Computed values

Experimentally, Ni2SiO4 (Pnma) has an ordered moment of 2.03 μB (for Ni, 2 K, neutron powder diffraction).
Task: estimate the DFT-r2SCAN result for Ni<sub>2</sub>SiO<sub>4</sub> [Fd-3m, #227] (remark: doubtful).
Answer: largest atomic spin magnetic moment 1.661 μ_B

Q: What does DFT-PBEsol give for a nanosheet of CrCl<sub>3</sub>?
A: The largest atomic spin magnetic moment is 2.836 μ_B.

Q: What does r2SCAN+rVV10 give for a sheet of MgCuClBr3 [Cm] (1 layer)?
A: The largest atomic spin magnetic moment is 0.500 μ_B.

Task: estimate the DFT-PBEsol result for CrAsBr [R3m, #160].
Answer: largest atomic spin magnetic moment 2.506 μ_B

Task: estimate the TPSS result for CoCu3 [Pm-3m].
Answer: largest atomic spin magnetic moment 1.537 μ_B

Q: What does HSE03 give for I substituting for S in a sheet of Ge4SSe3 (1 in 4)?
A: The largest atomic spin magnetic moment is 0.137 μ_B.

Task: estimate the DFT-PBEsol result for a substitutional arsenic impurity (As<sub>C</sub>) in a sheet of C (1 in 32).
Answer: largest atomic spin magnetic moment 0.053 μ_B

Q: What does HSEsol give for a wolframite NiWO<sub>4</sub>(001) slab (4.9 Å film) (remark: not the ground state)?
A: The largest atomic spin magnetic moment is 1.631 μ_B.

Task: estimate the DFT-HSE06 result for Ba<sub>2</sub>FeNbO<sub>6</sub> [P4/mmm, #123] (remark: not the ground state).
Answer: largest atomic spin magnetic moment 4.235 μ_B

Task: estimate the B3LYP result for HfTi<sub>2</sub>VO<sub>8</sub> [Cm, #8].
Answer: largest atomic spin magnetic moment 0.986 μ_B

Measurements on CrBr3 (R-3) find an ordered moment of 2.83 μB (rhombohedral BiI3 type, for Cr, polarized neutron diffraction).
Task: estimate the DFT (LDA) result for rhombohedral CrBr<sub>3</sub>.
Answer: largest atomic spin magnetic moment 2.993 μ_B

Q: What does DFT-PBEsol give for Mg<sub>7</sub>Ge<sub>7</sub>CN<sub>13</sub> [R3, #146]?
A: The largest atomic spin magnetic moment is 0.266 μ_B.

Q: What does r2SCAN+rVV10 give for Na<sub>2</sub>FeO<sub>4</sub> [Cmcm, #63]?
A: The largest atomic spin magnetic moment is 1.302 μ_B.

Q: What does DFT-PBEsol give for a selenium dopant on an arsenic site (Se<sub>As</sub>) in arsenopyrite (FeAsS) (1 in 12)?
A: The largest atomic spin magnetic moment is 0.174 μ_B.

In experiments on NiBr2 (R-3m), the ordered moment is 2 μB (CdCl2 type, for Ni).
Q: What does DFT-r2SCAN give for NiBr<sub>2</sub> [R-3m, #166]?
A: The largest atomic spin magnetic moment is 1.544 μ_B.

Task: estimate the DFT-PBE result for the (001) surface of wolframite-type MnMoO4 [P2/c] (7.5 Å film) (remark: not the ground state).
Answer: largest atomic spin magnetic moment 3.811 μ_B